AuIn₂ (Pnma); OFR2; theoretical band-gap energy 0.0 eV; vs measured: AuIn2 (Fm-3m): band gap = 0 eV (a metal, no gap)
Nb₄Se₃S₅ (Cm), ordering with Cm symmetry, 58% of pairs unlike; OFR2; theoretical band-gap energy 0.0 eV
hcp Cu; PBEsol; DOS near E_F (about ±0.2 eV) 0.324 states/eV per atom; Fermi-surface average of v_F 9.951 10⁵ m/s
Sr₂AuAl (R3m); MACE-MPA-0 (machine-learned potential); C44 8.18 GPa; Poisson's ratio from the Hill-averaged bulk and shear moduli 0.288; longitudinal sound velocity v_l (polycrystalline) 2.612 km s⁻¹; v_t (polycrystal) 1.426 km s⁻¹; Debye temperature Θ_D from the average sound velocity 143.5 K
MoAlO₂ (R3̄m), under an applied pressure of 12 GPa; r²SCAN; cell length a 2.732 Å; lattice parameter c 19.41 Å; ρ_calc 6.153 g/cm³; ⟨d_NN⟩ 1.916 Å; shortest center-to-vertex distance in the Al coordination polyhedron 1.857 Å; distance from Al to its farthest first-shell neighbor 1.857 Å
Ga₅N₄P (I4̄m2), +0.5% equibiaxial strain in (001); r²SCAN; DOS near E_F (about ±0.2 eV) 0.033 states/eV per atom; elastic strain energy 0.409 meV per atom; average in-plane stress (tensile positive) 1.096 GPa
KYbBr3 (Pm-3m), -0.75% biaxial strain in the (111) plane; HSE06; m_e* 0.37 m_0
Ti₅Ta (Amm2); MS-PBEl; theoretical band-gap energy 0.0 eV
chalcopyrite ZnSnP₂ (I4̄2d), +2% equibiaxial strain in (110); PET-OMAD-S (machine-learned potential); elastic strain energy 7.717 meV per atom; average in-plane stress (tensile positive) 2.726 GPa
NbRu₂Mg (Fm3̄m); PET-OMat-S (machine-learned potential); atomic volume 15 A^3/atom
RhGe (Pnma); r²SCAN; atomic volume 15 A^3/atom; vs measured: volume = 15.01 Å³/atom (diffraction)
KCN (R3m), under an applied pressure of 5 GPa; TPSS; m_e* 0.83 m_0
W₃ReO₁₂ (I4mm); r²SCAN; heat of formation -2.1 eV atom⁻¹
Cd₄HgTe₂Se₃ (Cm), +3% equibiaxial strain in (100); SevenNet-l3i5 (machine-learned potential); elastic strain energy 11.16 meV per atom; average in-plane stress (tensile positive) 1.799 GPa
WSe3 (Pm-3m); SevenNet-0 (machine-learned potential) (remark: doubtful: it includes the strain energy of another functional's geometry); ΔE (vs. P4/mbm phase) 292.1 meV per atom
B19 WIr (Pmma); optB88-vdW; bulk modulus 334 GPa
Au₆In₂Bi (C2/m); WC (remark: doubtful: it relaxed to a cell whose proportions differ from the given one's by over 8%); atomic volume 20 A^3/atom
Co5Al6 (Immm); HSE06; DOS near E_F (about ±0.4 eV) 0.251 states/eV per atom
Pb₂ZrO₂Se₂ (I4/mmm), +3% [110] uniaxial strain, lateral dimensions fixed; SOGGA; reciprocal of the direction-averaged inverse hole effective mass 0.270 m_0; elastic strain energy 11.92 meV per atom; tension-positive uniaxial stress 6.415 GPa
CaLaIrZn (Amm2), uniaxial strain ε = -1.5% along [001]; PET-OMat-S (machine-learned potential); atomic volume 25 A^3/atom
BaPdS3 (P63/mmc); LDA (remark: doubtful: the gap is so narrow that the bands may be crossed or inverted); theoretical band-gap energy 0.0 eV
CoPt₄Ni₃ (I4/mmm), under an applied pressure of 1.5 GPa; PBEsol; net spin moment 0.7 μB/atom
As₂S₂Se (R3̄m); rev-vdW-DF2; m_e* 0.16 m_0
Zr4CrN5 (R-3m); MACE-MPA-0 (machine-learned potential); G_VRH 117.8 GPa; Young's modulus (Voigt–Reuss–Hill average) 301.7 GPa; C11 397.1 GPa; C12 156.0 GPa; C13 156.0 GPa; C33 339.7 GPa